DFT results

vdW-DF gives HfMo₂O₈ (hafnium molybdate) [P3̄m1, No. 164] (-2.4% biaxial strain in the (0001) plane) a volume of 16.5 Å³/atom.

PET-MAD-S 1.6 (machine-learned potential) gives cesium sodium indium iodide (Cs₂NaInI₄) [P2/m, No. 10] a volume of 46.5 Å³/atom.

HSE06 hybrid DFT predicts that Ta₂WSiC₄ [P3m1, No. 156] has a volume of 12.7 Å³/atom.

r2SCAN meta-GGA gives indium tin antimonide (InSnSb) [P3m1, No. 156] a volume of 29.3 Å³/atom.

rMS-RPBEl predicts that yttrium titanium nitride (YTi₂N₃) [I4/mmm, No. 139] (at 1.5 GPa) has a volume of 11.3 Å³/atom.

GGA-PBEsol predicts that ordered Mg₀.₂₅Zn₀.₇₅Se₀.₇₅Te₀.₂₅ [Amm2, No. 38] (-3% biaxial strain in the (001) plane) has a volume of 24.1 Å³/atom.

OFR2 predicts that Cs2KMoBr6 [Fm-3m] has a volume of 35.4 Å³/atom.

SevenNet-0 (machine-learned potential) predicts that Sn₄CdSeTe₄ [R3m, No. 160] has a volume of 30.8 Å³/atom.

GGA-PBEsol gives LiYSSe [R3m, No. 160] a volume of 20.9 Å³/atom.

DFT-LDA gives In₃SbSe₂ [Immm, No. 71] (at 0.5 GPa) a volume of 25.1 Å³/atom.

PET-MAD-S 1.6+D3(BJ) (machine-learned potential) predicts that K5H4I [Immm] has a volume of 27.7 Å³/atom.

HISS predicts that manganese hafnium bromide (MnHfBr₆) [R3̄, No. 148] has a volume of 29.2 Å³/atom.

WC gives magnesium cadmium niobium sulfide (MgCdNb₂S₇) [C2, No. 5] a volume of 24.3 Å³/atom.

PET-OMAD-S (machine-learned potential) gives stannite Cu2ZnSiTe4 [I-42m] a volume of 26.2 Å³/atom.

Measurements on unstrained ScBiO3 (C2) find a volume of 13.73 Å³/atom (diffraction). HSE06 hybrid DFT gives scandium bismuth oxide (ScBiO₃) [Cc, No. 9] (+3% biaxial strain in the (001) plane) a volume of 14.4 Å³/atom.

r²SCAN+SOC gives Mo₂Ru₃Al intermetallic [Cmmm, No. 65] a volume of 14.2 Å³/atom.

HSE06+D3(BJ) gives F (elemental fluorine) [I4/m, No. 87] (at 1 GPa) a volume of 15.9 Å³/atom.

r2SCAN meta-GGA gives La2InSi2 [Immm] a volume of 25.3 Å³/atom.

r2SCAN meta-GGA predicts that WPt [Pmma] has a volume of 15.3 Å³/atom.

optPBE-vdW gives Ti₃TaSn₂ intermetallic [P3̄m1, No. 164] a volume of 18.5 Å³/atom.

r2SCAN meta-GGA predicts that ordered BaZn₀.₅Cd₀.₅Sn [C2/m, No. 12] has a volume of 33.1 Å³/atom.

PET-OMAD-S (machine-learned potential) predicts that Cs₃AuSeS [R3c, No. 161] has a volume of 40.7 Å³/atom.

In experiments on IrGe (Pnma), the volume is 15.37 Å³/atom (diffraction). DFT-LDA predicts that iridium germanide (IrGe) [P2₁3, No. 198] has a volume of 14.2 Å³/atom.

GGA-PBEsol gives SrAgLiSi2 [I-4m2] a volume of 19.4 Å³/atom.